According to PBEsol+D3(BJ), HgZn4S5 (space group R3m) (remark: doubtful: it includes the strain energy of another functional's geometry) has an E_f of -0.7 eV/atom. At the r²SCAN+D3(BJ) level, Na4HF3 (space group Pm-3m) shows an E_f of -2.3 eV/atom. According to PBE+rVV10L, a sheet of YMoSe3 (space group P3m1) (1 layer) (remark: doubtful: it includes the strain energy of another functional's geometry) has an E_f of -0.7 eV/atom. At the DFT-PBEsol level, Si3Ge3N8 (space group Cc) shows an E_f of -0.7 eV/atom. According to PET-OMat-S (machine-learned potential), Si4GeC3 (space group P-43m) has an E_f of 0.2 eV/atom. At the DFT-r2SCAN level, Y2GeSiO7 (space group Cm) (remark: doubtful: it includes the strain energy of another functional's geometry) shows an E_f of -3.2 eV/atom. According to DFT-PBEsol, intermetallic RuPt (space group Pmn21) has an E_f of 0.0 eV/atom. According to PBE+D3, Ga3Al2PSb3As (space group Cm) (remark: doubtful: it includes the strain energy of another functional's geometry) has an E_f of -0.3 eV/atom. At the DFT-PBE level, HfNi2Si2 (space group I4/mmm) shows an E_f of -0.7 eV/atom. At the SevenNet-l3i5+D3(BJ) (machine-learned potential) level, monoclinic AlGaO3 (space group C2/m) shows an E_f of -2.5 eV/atom. Experimentally, CsCdBr3 (P63/mmc) has a formation enthalpy of -743 kJ/mol (powder, 298.1 K, solution calorimetry). At the PET-MAD-S 1.6 (machine-learned potential) level, CsNiCl3-type cesium cadmium bromide shows an E_f of -1.6 eV/atom. At the DFT-PBEsol level, ScGa2AlO6 (scandium gallium aluminum oxide) (space group R3) shows an E_f of -2.6 eV/atom. According to DFT-PBE, AgGaSeTe (space group P3m1) has an E_f of -0.2 eV/atom. According to DFT-r2SCAN, a sheet of ScSbSe2Te (space group R3m) (1 layer thick) (remark: doubtful: it includes the strain energy of another functional's geometry) has an E_f of -0.9 eV/atom. At the optB88-vdW level, Hf3As2S3 (space group P-62m) shows an E_f of -1.3 eV/atom. At the DFT-PBEsol level, HgZn3S4 (mercury zinc sulfide) (space group Cm) shows an E_f of -0.7 eV/atom. At the DFT-PBEsol level, intermetallic ScCoSn (space group Fmmm) shows an E_f of -0.3 eV/atom. According to PBE+D3(BJ), Pt2SSe2Te (space group P3m1) has an E_f of -0.4 eV/atom. According to r²SCAN+D3(BJ), In4TeSeS2 (space group Cm) has an E_f of -0.6 eV/atom. At the DFT-PBEsol level, LaGaSb2 (lanthanum gallium antimonide) (space group C2221) shows an E_f of -0.7 eV/atom. When P2S3 (phase not stated) is measured, the formation enthalpy is -19.2 kcal/mol, or -0.167 eV/atom (relative to white phosphorus). According to PBE+D3(BJ), P2S3 (diphosphorus trisulfide) (space group P-1) has an E_f of -0.2 eV/atom. Experimentally, Fe2P (P-62m) has a formation enthalpy of -38.3 kcal/mol (298 K). According to revPBE, Fe2P (diiron phosphide) (space group P-62m) (remark: doubtful: it includes the strain energy of another functional's geometry) has an E_f of -0.4 eV/atom. At the DFT-PBE level, LaRu2P2 (lanthanum ruthenium phosphide) (space group I4/mmm) shows an E_f of -1.0 eV/atom. According to DFT-PBE, TiIn (space group P-6m2) has an E_f of 0.0 eV/atom. At the MACE-MPA-0 (machine-learned potential) level, InAlS3 (indium aluminum sulfide) (space group R32) shows an E_f of -0.7 eV/atom. At the DFT-PBEsol level, Pt6STe5 (space group Cm) shows an E_f of -0.3 eV/atom. According to MACE-MPA-0 (machine-learned potential), a sheet of CdCl2 (space group R-3m) (1 layer) (remark: doubtful: it includes the strain energy of another functional's geometry) has an E_f of -1.2 eV/atom. At the DFT-r2SCAN level, Bi2GaSbTe6 (space group Cm) shows an E_f of 0.0 eV/atom. According to DFT-PBE, Mg4Si3GeN8 (space group P1) has an E_f of -1.0 eV/atom. According to SevenNet-0 (machine-learned potential), Al4SbAs3 (space group P-43m) has an E_f of -0.4 eV/atom. Measurements on CdS (P63mc) find a formation enthalpy of -161.9 kJ/mol (greenockite, 298.15 K). According to DFT-r2SCAN, wurtzite cadmium sulfide (space group P63mc) has an E_f of -0.8 eV/atom. At the DFT-PBEsol level, InGaAlAs3 (indium gallium aluminum arsenide) (space group P63mc) shows an E_f of -0.3 eV/atom.